Computed values

Compound	Symmetry	System	Method	Mean atomic volume [Å^3/atom]	experimental value
Cs$_2$PoI$_6$	I4/m, no. 87	+1.5% biaxial strain in the (001) plane	BLYP+D3	51.0	unstrained Cs2PoI6 (Fm-3m): volume 45.52 Å³/atom (diffraction)
Hf2GaB6	P6/mmm	-	HSE06	9.7	-
ordered Ta$_{0.4}$Nb$_{0.6}$	Fmmm, no. 69	-	MACE-MPA-0 (machine-learned potential)	18.3	-
ScZr$_3$N	Pm$\bar{3}$m, no. 221	-	HSE06	18.9	-
MgZn$_4$S$_4$Se	R3m, no. 160	+2% biaxial strain in the (0001) plane	r²SCAN	21.4	-
La$_4$Se$_3$O$_4$	Amm2, no. 38	-2.4% biaxial strain in the (010) plane	LDA	19.5	unstrained La4Se3O4 (Amm2): volume 21.19 Å³/atom (diffraction)
SrCd$_2$Br$_5$Cl	Cm, no. 8	-	r²SCAN	32.6	-
Li3H3I2ClBr3	Cm	-0.5% biaxial strain in the (001) plane	AM05	26.4	-
Y$_6$C$_3$Se$_2$S	C2/m, no. 12	at 4.5 GPa	HSE06	18.9	-
In$_4$GaP$_3$Bi$_2$	Imm2, no. 44	-	PET-OMat-S (machine-learned potential)	30.2	-
Sr$_3$STe$_2$	P$\bar{3}$m1, no. 164	-	optB88-vdW	34.0	-
BaRh$_2$GaAs	I4mm, no. 107	+0.5% biaxial strain in the (100) plane	SevenNet-0 (machine-learned potential)	21.6	-
AgCuGa$_2$Se$_4$	I$\bar{4}$2m, no. 121	-	r2SCAN+D3(BJ)-ATM	23.0	-
BaAl$_2$Se$_4$	I422, no. 97	-	PET-OMat-S+D3(BJ) (machine-learned potential)	28.3	-
ordered ZnS$_{0.25}$Se$_{0.75}$	P3m1, no. 156	-	PBEsol	21.6	-
CdGa$_2$SiO$_6$	R3, no. 146	-	r²SCAN	9.9	-
VWCN	Amm2, no. 38	-	PBEsol	9.4	-
Nb$_2$S	P4/nmm, no. 129	-	rVV10	18.0	-
BaZnO2	Cmcm	-	SevenNet-0+D3(BJ) (machine-learned potential)	15.8	BaZnO2 (P3121): volume 17.00 Å³/atom (diffraction)
BaSiF6	R-3	-	PBEsol	14.2	BaSiF6 (R-3m): volume 13.08 Å³/atom (diffraction)
CuFePtNi3	P4mm	-	PBEsol	11.6	-
Ba2Bi2S5	C2/m	-	AM05	30.3	-
NbAl$_4$	R$\bar{3}$m, no. 166	-	MS1	16.9	-
BaAgI$_3$	C2/m, no. 12	-	PBEsol	39.0	-